DFT results

- orthorhombic SrAgIn (Imm2): HSEsol DOS within ~0.2 eV of E_F 0.444 states/eV per atom
- orthorhombic Tl2Au2Se3S (Amm2), uniaxial [010] strain of -1.2%: revTPSS calculated E_g 0.00 eV
- tetragonal Sr4BiTe2Br (I4/mmm): HSEsol average volume per atom 36.1 Å³ per atom
- Mg4ZnO5 (I4/mmm): rigid-ion Morse (force field) polycrystalline shear modulus in the Voigt-Reuss-Hill approximation 103.0 GPa, E_VRH 257.5 GPa, elastic modulus C11 311.8 GPa, elastic modulus C12 94.80 GPa, elastic modulus C13 108.5 GPa, elastic modulus C33 300.8 GPa
- ScNiAl (P-62m): PET-OMat-S (machine-learned potential) average volume per atom 15.9 Å³ per atom
- rock-salt YN (Fm-3m): HISS calculated lowest direct bandgap 2.100 eV [experiment: smallest direct gap 1.45 eV (powder, optical absorption edge)]
- YRhCoP2 (I-4m2), on the lattice of CaRhCoP2: PBEsol+SOC DOS within ~0.2 eV of E_F 0.546 states/eV per atom, maximum atom-resolved spin moment 0.756 μB, maximum absolute site-resolved orbital moment m_orb 0.045 μB
- ScTaB2 (Amm2): DFT-HSE06 DOS within ~0.2 eV of E_F 0.274 states/eV per atom, mean Fermi velocity ⟨v_F⟩ 6.532 10⁵ m/s
- orthorhombic Nb5Ir (Cmmm), with the lattice vectors of V5Ir: DFT-HSE06 DOS within ~0.2 eV of E_F 0.513 states/eV per atom
- rhombohedral Pd5In (R32): PET-OMat-S (machine-learned potential) elastic modulus C44 30.90 GPa, Poisson's ratio (Voigt–Reuss–Hill average) 0.375, isotropic aggregate V_P 4.220 km s⁻¹, S-wave velocity of the polycrystalline material 1.890 km s⁻¹, Θ_D (elastic) 251.3 K
- monoclinic Mg2Sb2S4BrCl (Cm): PET-OMAD-S (machine-learned potential) S-wave velocity of the polycrystalline material 2.413 km s⁻¹, Θ_D (elastic) 283.1 K
- tetragonal BaMg2AgSi (I4mm): r2SCAN+SOC calculated E_g 0.00 eV